| formula | symmetry | system | expt. | theory | remark | theoretical bandgap energy [eV] |
|---|---|---|---|---|---|---|
| tetragonal ordered Cd0.2Mg0.8O | I-4m2 | [001], [100] shear strain component = +6.75% | - | HSE06 | - | 3.3 |
| tetragonal Sc3AuIn2 | P4/mmm | - | - | HSE06 | doubtful: it relaxed to a cell whose proportions differ from the given one's by over 8% | 0.0 |
| trigonal KNaHfF6 | P312 | - | - | WC | - | 7.3 |
| orthorhombic Au3TaSe2Te2 | Cmm2 | - | - | DD-RSH-CAM | - | 1.7 |
| rhombohedral AuCoS2 | R-3m | - | - | CAM-B3LYP | - | 3.9 |
| hexagonal CsZnP | P6_3/mmc | - | - | evGW0@r2SCAN | - | 1.2 |
| cubic ordered Mg0.25Cd0.75S | P-43m | - | - | DD-r2SCANH | - | 3.3 |
| tetragonal NbNi2Ga | P4/mmm | - | NbNi2Ga (Fm-3m): band gap 0 eV (a metal, no gap) | PBEsol+DMFT | - | 0.0 |
| tetragonal AgLa2Y | P4mm | - | - | HISS+SOC | - | 0.0 |
| Cu2CdSnTe4 | I-42m | - | - | r2SCAN | - | 0.2 |
| tetragonal In2PTe | P4/mmm | - | - | LDA | - | 0.0 |
| MgLaPt2Zn2 | P-3m1 | - | - | r2SCAN | - | 0.0 |
| LaAuSbH | P3m1 | - | - | PBEsol | - | 0.2 |
| cubic RuCuGaAl | F-43m | - | - | HSE06 | - | 0.0 |
| Cd4S3Se | I4/mmm | -1% uniaxial strain along [100] | - | HISS | - | 1.2 |
| orthorhombic LaLuO3 | - | - | optical gap 5.6 eV (at an unstated temperature, on a single crystal) | r2SCAN+SOC | - | 4.4 |
| Pd4Ag3 | I4/mmm | - | - | HISS | - | 0.0 |
| orthorhombic ordered In0.25Al0.75As | Amm2 | same cell size and shape as InAl3P4 | - | M11 | - | 5.8 |
| cubic HgO | Pm-3n | same cell size and shape as CdO | unstrained HgO (Pnma): band gap 2.15 eV (300 K) | HSE06 | doubtful: the k-mesh, or the interpolation on it, may be too coarse | 0.2 |
| rhombohedral Ga3BP4 | R3m | pressure: 5 GPa | - | r2SCAN | - | 1.1 |
| tetragonal SnCd4Se5 | I-4 | +3% (001) biaxial strain, out-of-plane dimension fixed | - | LDA | - | 1.3 |
| trigonal Hf2SnSe6 | P-3m1 | under biaxial strain of +0.5% in the (0001) plane | - | HSE06+D3 | - | 1.3 |
| Ba2AuBi | Fm-3m | on the lattice of Ba2AuSb | - | evGW0@r2SCAN | - | 0.9 |
| tetragonal HfTaAu | P4/nmm | - | - | HSE12 | - | 0.0 |